First-principles data

## Y₂ScInN₄ (#65), uniaxially strained by -2% along [010]
GGA-PBEsol results
calculated E_gap: 0.67 eV

## Ti₂W (#164)
DFT-LDA results
average volume per atom: 15.4 Å3/atom

## CrGe₂ (#139), lattice fixed to that of CrSi₂
HSE06 hybrid DFT results
DOS near E_F (about ±0.2 eV): 0.028 states/eV per atom

## MgZr3Ti2 (P4/mmm)
GGA-PBEsol results
average volume per atom: 20.5 Å3/atom

## KNaAg₂C₄N₄ (#10)
PBE0 results
calculated E_gap: 5.26 eV

## La₂Rh₂Ag (#10), (001) biaxial strain, ε = -1.2%
r2SCAN meta-GGA results
unit cell dimension a: 3.977 Å
cell length b: 3.834 Å
lattice constant c: 7.901 Å
calculated density: 8.419 g/cm³
average nearest-neighbor distance: 2.788 Å
distance from lanthanum to the closest atom in its first coordination shell: 2.826 Å

## Ba2AgP (R-3m)
PET-OMat-S+D3(BJ) (machine-learned potential) results
average volume per atom: 37.8 Å3/atom

## LaYCu₂Ga₂ (#164)
HSE06 hybrid DFT results
calculated E_gap: 0.00 eV

## Zn₅HgO₆ (#12)
SevenNet-l3i5 (machine-learned potential) results
average volume per atom: 11.1 Å3/atom

## InGa₄Sb₂As₃ (#160)
GGA-PBEsol results
shear modulus (VRH average): 29.32 GPa
Young's modulus E in the Hill approximation: 74.97 GPa
second-order elastic constant C11: 96.75 GPa
second-order elastic constant C12: 38.37 GPa
second-order elastic constant C13: 30.95 GPa
second-order elastic constant C33: 114.0 GPa

## RbPtH₂ (#63)
PET-MAD-S 1.6 (machine-learned potential) results
softest optical mode frequency at q = 0 (negative if unstable): 51.85 cm^-1

## NbAs (I41md), +1% biaxial strain in the (110) plane
HISS results
average volume per atom: 17.4 Å3/atom
measured: unstrained NbAs (I41md): volume = 17.39 Å³/atom (diffraction)

## Ga2Al2B3As7 (I-4m2)
r2SCAN meta-GGA results
formation energy: -0.16 eV per atom

## CsZn₂BO₃Cl₂ (#155), (0001) biaxial strain, ε = -0.5%
GW (G0W0 from HSE06) results
calculated smallest direct gap: 7.551 eV

## SnGe₂SiO₈ (#71)
HSE06+BSE results
index of refraction n at a wavelength of 589 nm accounting for electron-hole attraction: 1.960

## AlSiS (#166)
rev-vdW-DF2 results
average volume per atom: 21.6 Å3/atom

## CuAgIn2S2Se2 (P1)
GGA-PBEsol results
formation energy: -0.43 eV per atom

## Pt₂PdGa (#123)
LAK results
average volume per atom: 15.7 Å3/atom

## LiGaSTe (#9)
HSE06 hybrid DFT results
calculated E_gap: 3.04 eV

## RuTaO4 (I41md)
r2SCAN meta-GGA results
softest optical mode frequency at q = 0 (negative if unstable): 126.0 cm^-1

## GaS (#166), shear strain of +1.12% between the [11̄00] and [0001] directions
TASK results
calculated E_gap: 2.63 eV
measured: GaS (3-layer polytype, R-3m): band gap = 2.55 eV (film, room-temperature photoluminescence)

## CuAg (#191)
WC results
DOS near E_F (about ±0.2 eV): 0.318 states/eV per atom

## HfTaSi₂C₄ (#156)
HSE06 hybrid DFT results
compression modulus: 197 GPa

## K₂V₂Br₅Cl (#38), lattice fixed to that of Rb₂V₂Br₅Cl
r2SCAN meta-GGA results
largest atomic spin magnetic moment: 2.619 μ_B